Computed values

r²SCAN-L gives Ga<sub>2</sub>AlP<sub>3</sub> (space group F222, No. 22) (remark: doubtful: it includes the strain energy of another functional's geometry) an E<sub>f</sub> of 0.0 eV per atom.
rev-vdW-DF2 gives Se<sub>2</sub>S (space group P2<sub>1</sub>, No. 4) (at 4 GPa) a hole effective mass m<sub>h</sub>* harmonically averaged over directions of 0.335 mₑ.
r²SCAN gives famatinite Cu<sub>3</sub>SbS<sub>4</sub> a cell volume per atom of 19 A^3/atom. Experimentally, it has a volume of 19.55 Å³/atom (diffraction).
HSE gives Cu<sub>2</sub>CdSiS<sub>2</sub>Se<sub>2</sub> (space group C2, No. 5) (+0.75% shear strain between [100] and [010]) an average nearest-neighbour interatomic distance of 2.277 Å, a shortest Se–X distance (X in the first shell) of 2.287 Å and a longest Se bond length in the first coordination shell of 2.653 Å.